{"compound": "Hf2TiVN4 (hafnium titanium vanadium nitride)", "space_group": "#10", "system": "-2.4% biaxial strain in the (001) plane, other dimensions held", "method": "DFT-PBE", "net magnetic moment [μB/atom]": 0.00}
{"compound": "chromium(II,III) fluoride (Cr2F5)", "space_group": "#15", "system": "spins ferromagnetic", "method": "DFT-PBE", "net magnetic moment [μB/atom]": 1.00}
{"compound": "Zr4Al2CN", "space_group": "P312", "method": "BLYP", "remark": "doubtful: it includes the strain energy of another functional's geometry", "energy relative to the P-3m1 order [meV/atom]": -15.77}
{"compound": "Al4N3F3", "space_group": "#5", "system": "+1% biaxial strain in the (001) plane", "method": "HSE06@PBE", "theoretical band gap [eV]": 4.21}
{"compound": "BaLiTeF", "space_group": "P4/nmm", "system": "-2.4% biaxial strain in the (110) plane", "method": "PBE0@PBE", "theoretical band gap [eV]": 4.02}
{"compound": "Cu", "space_group": "Fm-3m", "method": "PBE+D3(BJ)", "density of states within about 0.2 eV of the Fermi level [states/eV per atom]": 0.294, "mean Fermi velocity [10⁵ m/s]": 11.06, "shear modulus (Hill average) [GPa]": 61.94, "Young's modulus (Hill average) [GPa]": 165.2, "Poisson's ratio (Hill average)": 0.333, "longitudinal speed of sound in a polycrystal [km/s]": 5.157, "experimental value": "shear modulus = 48.3 GPa (293 K, 99.9% purity), Young's modulus = 129.8 GPa (fcc), Poisson's ratio = 0.36 (298 K), longitudinal speed of sound = 5010 m/s (298 K, rolled)"}
{"compound": "HfTaN2 (hafnium tantalum nitride)", "space_group": "#38", "method": "rev-vdW-DF2", "density of states within about 0.4 eV of the Fermi level [states/eV per atom]": 0.318}
{"compound": "CaCdBr4 (calcium cadmium bromide)", "space_group": "#10", "system": "+1.5% uniaxial strain along [001]", "method": "PBE+D3(BJ)", "lowest optical phonon at the zone centre (negative if imaginary) [cm⁻¹]": 47.64, "mean electronic relative permittivity": 3.681}
{"compound": "Pt-Ni-Al compound PtNiAl4", "space_group": "#97", "method": "RPBE", "formation energy [eV/atom]": -0.57}
{"compound": "Li-Cd-Bi compound LiCdBi", "space_group": "#216", "method": "DFT-PBEsol", "volume [Å³/atom]": 26.1}
{"compound": "FeBaC2O6", "space_group": "#167", "method": "DFT-r2SCAN", "largest spin moment on one atom [μB]": 3.670}
{"compound": "ScInAlN3 (scandium indium aluminum nitride)", "space_group": "#8", "system": "Cm order with 29% unlike pairs", "method": "DFT-PBEsol", "hole mass (harmonic mean over directions) [m_e]": 0.621}
{"compound": "GeBi4Te7", "space_group": "P-3m1", "method": "DFT (LDA)", "remark": "doubtful: it includes the strain energy of another functional's geometry", "formation energy [eV/atom]": -0.17, "experimental value": "formation enthalpy = -191 kJ/mol (quantitative DTA)"}
{"compound": "ZrHf3O8 (zirconium hafnium oxide)", "space_group": "#65", "method": "MACE-MPA-0 (machine-learned potential)", "bulk modulus [GPa]": 206}
{"compound": "rhombohedral bismuth(III) selenide", "space_group": "#166", "system": "at 3 GPa", "method": "PBE+D3(BJ)", "volume [Å³/atom]": 26.4, "experimental value": "Bi2Se3 (R-3m) at ambient pressure: volume = 28.38 Å³/atom (diffraction)"}
{"compound": "rock-salt magnesia", "system": "+1.5% biaxial strain in the (111) plane", "method": "DFT-PBE", "static dielectric constant": 12.2, "experimental value": "unstrained MgO (Fm-3m): static permittivity = 9.6 (298 K, dc)"}
{"compound": "Sr2LaNbO6 (strontium lanthanum niobium oxide)", "space_group": "#123", "method": "r²SCAN+rVV10", "remark": "doubtful: it includes the strain energy of another functional's geometry", "formation energy [eV/atom]": -3.02}
{"compound": "Ni-W compound NiW2", "space_group": "#225", "method": "DFT-r2SCAN", "remark": "doubtful: it includes the strain energy of another functional's geometry", "formation energy [eV/atom]": 0.83}
{"compound": "InAl2Sb3", "space_group": "P3m1", "system": "+1% uniaxial strain along [0001]", "method": "DFT-PBEsol", "lattice constant a [Å]": 4.436, "lattice constant c [Å]": 10.98, "density [g/cm³]": 4.740, "mean distance to the nearest neighbour [Å]": 2.699, "shortest distance from Sb to its first shell of neighbours [Å]": 2.671, "longest distance from Sb to its first shell of neighbours [Å]": 2.828}
{"compound": "Pb2SnTiO6 (lead tin titanium oxide)", "space_group": "#123", "method": "DFT-PBEsol", "volume [Å³/atom]": 12.8}
{"compound": "cubic perovskite STO", "method": "DFT-PBEsol", "remark": "without LO-TO splitting", "highest zone-center phonon frequency [cm-1]": 533, "experimental value": "highest zone-centre phonon = 544 cm⁻¹ (cubic perovskite, single crystal, 300 K, infrared ellipsometry)"}
{"compound": "PtHfS2Se2", "system": "two-dimensional structure", "method": "HSE03", "electron affinity [eV]": 4.82}
{"compound": "h-boron nitride", "system": "-2% uniaxial strain along [1-100]", "method": "rev-vdW-DF2", "volume [Å³/atom]": 8.8, "experimental value": "unstrained BN (P63/mmc): volume = 9.04 Å³/atom (diffraction)"}
{"compound": "Ge5SiN8", "space_group": "#216", "method": "DFT-PBEsol", "remark": "doubtful: it includes the strain energy of another functional's geometry", "formation energy [eV/atom]": -0.28}